First-principles data

We ran r2SCAN on Cu3Au-type AuAg3 and found that its density of states within about 0.2 eV of the Fermi level is 0.288 states/eV per atom.
We ran PET-MAD-S 1.6 (machine-learned potential) on hexagonal close-packed Ag (biaxially strained by +1% in the (0001) plane) (remark: without LO-TO splitting) and found that its top optical phonon is 161 cm⁻¹.
We ran PBEsol on rock-salt CaTe and found that its shear modulus (Hill average) is 25.37 GPa, its Young's modulus (Hill average) is 62.99 GPa, its elastic constant C11 is 94.09 GPa, its elastic constant C12 is 13.86 GPa, its elastic constant C44 is 18.51 GPa and its Poisson's ratio (Hill average) is 0.241.
When AlB2-type TaB2 (P6/mmm) is calculated with PET-OMAD-S (machine-learned potential), the shear modulus (Hill average) is 182.0 GPa, the Young's modulus (Hill average) is 445.2 GPa, the elastic constant C11 is 521.4 GPa, the elastic constant C12 is 123.1 GPa, the elastic constant C13 is 190.3 GPa and the elastic constant C33 is 372.9 GPa. Experimentally, TaB2 (P6/mmm) has a shear modulus of 228 GPa (powder) and a Young's modulus of 478 GPa (ceramic, 298 K, extrapolated to zero porosity).
When GaAl2P2Sb (Cm) is calculated with PET-OMat-S (machine-learned potential) (remark: without LO-TO splitting), the top optical phonon is 425 cm⁻¹.
When B2NP (P-4m2) (+1% strain along the [001] axis, no transverse cell relaxation) is calculated with PBEsol, the calculated band gap is 0.34 eV.
We ran r2SCAN on LaAl2Ge2 (P-3m1) and found that its energy of formation is -0.55 eV per atom.
When Na3LiH4 (Pm-3m) is calculated with MS2, the mean electron mass is 0.63 electron masses.
We ran HSE06 on AlSb and found that its calculated band gap is 1.69 eV. Experimentally, it has a band gap of 1.63 eV (zincblende).
We ran PBEsol on D022 TaAl3 (I4/mmm) (biaxially strained by -2.4% in the (110) plane) (remark: doubtful) and found that its electron-phonon coupling constant λ is 0.115 and its electrons' mean free path at 300 K is 36.38 nm.
We ran LDA on Ga2AlSb3 (Imm2) and found that its volume is 28.0 Å³ per atom.
We ran PBEsol+D3 on GaBP2 (P3m1) (biaxially strained by +1% in the (0001) plane) and found that its volume is 15.9 Å³ per atom.